Calculated properties

Compound & Symmetry & Case & Theory & Result & experimental value \\
\hline
KInSn$_{2}$S$_{6}$ & Cm & - & r2SCAN+rVV10 & formation energy from the elements -0.80 eV atom⁻¹ & - \\
CoVS$_{2}$ & P3m1 & - & DFT-r2SCAN & volume 16.9 Å³/atom & - \\
K$_{2}$SiP$_{2}$ & Ibam & - & DFT-HSE06 & formation energy from the elements -0.55 eV atom⁻¹ & - \\
Heusler LuCu$_{2}$In & Fm-3m & - & DFT-PBE & calculated density 9.78 g/cm^3; decomposition energy (negative if stable) 32 meV atom⁻¹; cohesive energy 3.68 eV atom⁻¹; density of states at the Fermi energy 0.36 per eV per atom & - \\
BiCuS$_{2}$ & Pnma & - & DFT-r2SCAN & calculated density 6.35 g/cm^3; decomposition energy (negative if stable) -10 meV atom⁻¹; cohesive energy 3.38 eV atom⁻¹ & density = 6.38 g/cm³ (emplectite) \\
NaMnCl$_{3}$ & P-6c2 & - & r2SCAN+U & volume 24.5 Å³/atom & NaMnCl3 (R-3): volume = 23.36 Å³/atom (diffraction) \\
IrZn & R-3m & - & DFT-r2SCAN & computed E$_{gap}$ 0.00 eV & - \\
CoF$_{3}$ & C2/c & transition: Néel & r2SCAN+U fit to orders & θ$_{CW}$ (fit to energies of magnetic configurations) -565 K; magnon bandwidth from energy mapping 69 meV; spin-wave velocity v$_{sw}$ from exchange constants fitted to different magnetic orders 22.7 km/s & - \\
NiPt$_{5}$Ga$_{2}$ & I4/mmm & - & DFT-r2SCAN & G 94.4 GPa; Young's modulus E 249 GPa & - \\
Rb$_{2}$KAuSe$_{2}$ & R3m & - & DFT-PBEsol & formation energy from the elements -0.91 eV atom⁻¹ & - \\
Na$_{2}$LiScO$_{2}$(N$_{3}$)$_{2}$ & Cm & - & r2SCANh & volume 11.4 Å³/atom & - \\
Mn$_{2}$CrF$_{6}$ & P2$_{1}$/c & - & r2SCAN+U & maximum altermagnetic spin splitting 0.03 eV; average altermagnetic spin splitting 0.009 eV; altermagnetic (AM) stabilisation energy ΔE = min(E$_{non}$-AM) − min(E$_{AM}$) 2.7 meV per magnetic atom & - \\